[DFT (PBEsol)] C40 TaSi2 (11-20) surface [P6422, #181], 5.6 Å film: theoretical band gap = 0.00 eV [experiment: bulk TaSi2 (P6222): band gap 0 eV (a metal, no gap)]
[DFT (r2SCAN)] BeHg3S4 [P-43m, #215]: theoretical band gap = 0.72 eV
[HSE12+SOC] ZrRhCuIn, slab cut parallel to the (110) plane, about 9 Å thick, with Au for the outermost Cu: theoretical band gap = 0.00 eV
[hybrid DFT (HSE06)] CrRh2 (010) surface [Cmcm, #63], 20.5 Å film: theoretical band gap = 0.00 eV
[HSE03] Pt5Ag6, slab cut parallel to the (100) plane, about 9 Å thick ({211} on the underlying cubic axes), with Pd for the outermost Pt: theoretical band gap = 0.00 eV
[DFT (r2SCAN)] Mg5Se4Te [I-4m2], (100) surface, 6.4 Å film: theoretical band gap = 2.63 eV
[hybrid DFT (HSE06)] VMo4GeSi2 (101) surface [I4/mcm, #140], 8.6 Å film: theoretical band gap = 0.00 eV
[HSE12] Ni2Au3CuSn6 (11-20) surface [P-31m, #162], 3.6 Å film: theoretical band gap = 0.00 eV
[rev-vdW-DF2] WTe2 [Pmn21], sheet, 2 layers: theoretical band gap = 0.00 eV [experiment: WTe2 (1T' monolayer, Pmn21): band gap 0.06 eV (monolayer, film, ARPES)]
[DFT (LDA)] ordered In0.5Al0.5S (100) surface [I4/mcm, #140], 7.8 Å film: theoretical band gap = 0.00 eV
[hybrid DFT (HSE06)] Pd2AuZn, slab cut parallel to the (110) plane, about 9 Å thick, with Cu for the outermost Au: theoretical band gap = 0.00 eV
[PBEsol+DMFT] BaCo2P4 [I4/mmm, #139]: theoretical band gap = 0.00 eV
[HISS+SOC] BeCu2I4 [I-42m], (101) surface, 15.8 Å film: theoretical band gap = 4.14 eV
[DFT (PBEsol)] pyrite-type FeTe2 (001) surface [Pa-3, #205], 6.2 Å film (remark: doubtful: the gap is so narrow that the bands may be crossed or inverted): theoretical band gap = 0.03 eV [experiment: bulk FeTe2 (marcasite, Pnnm): band gap 0.92 eV (polycrystal, thermal gap, from data above 600 K)]
[MS0] SrGeF (11-20) surface [R-3m, #166], 6.1 Å film: theoretical band gap = 0.00 eV
[DFT (PBEsol)] La2ZrRuAs2O2 [P-4m2, #115]: theoretical band gap = 0.00 eV
[DFT (PBEsol)] Sr2RuGa3 (10-10) surface [P63/mmc, #194], 14.9 Å film: theoretical band gap = 0.00 eV
[DFT (PBEsol)] DyNiIn2 (010) surface [Cmcm, #63], 10.2 Å film: theoretical band gap = 0.00 eV
[HSE03] PdNiIn2Bi [P3m1, #156]: theoretical band gap = 0.00 eV
[hybrid DFT (HSE06)] HgZn3S3Te [P3m1, #156]: theoretical band gap = 0.72 eV
[hybrid DFT (HSE06)] In2GaAl2As5 (010) surface [Imm2, #44], 6.2 Å film: theoretical band gap = 0.75 eV
[hybrid DFT (HSE06)] MgLa2SnO6 (11-20) surface [R-3, #148], 5.7 Å film: theoretical band gap = 4.31 eV
[hybrid DFT (HSE06)] Cs2SnCl3Br (100) surface [I4mm, #107], 13.7 Å film: theoretical band gap = 2.62 eV
[hybrid DFT (HSE06)] BaMgY2O5 (100) surface [Immm, #71], 5.6 Å film: theoretical band gap = 3.11 eV
[hybrid DFT (HSE06)] VPtGa (110) surface [I4mm, #107], 7.8 Å film: theoretical band gap = 0.00 eV
[DFT (PBEsol)] Y2PdPtAs2 [Pmc21]: theoretical band gap = 0.00 eV
[hybrid DFT (HSE06)] Hf2CSn (11-20) surface [R3m, #160], 4.9 Å film: theoretical band gap = 0.00 eV
[DFT (PBEsol)] CaAuBiSe3 (010) surface [P21/m, #11], 4.0 Å film: theoretical band gap = 1.23 eV
[SCAN] K2CdSnS4 [I-42m, #121]: theoretical band gap = 2.71 eV [experiment: K2CdSnS4 (monoclinic): band gap 2.2 eV]
[r²SCAN+D4] Mg2Ga2Al3 (110) surface [C2/m, #12], 11.2 Å film: theoretical band gap = 0.00 eV
[hybrid DFT (HSE06)] La3YSb3Bi [Immm]: theoretical band gap = 0.00 eV
[DFT (r2SCAN)] La4Pd2Ag5 [P2/m], (100) surface, 22.1 Å film: theoretical band gap = 0.00 eV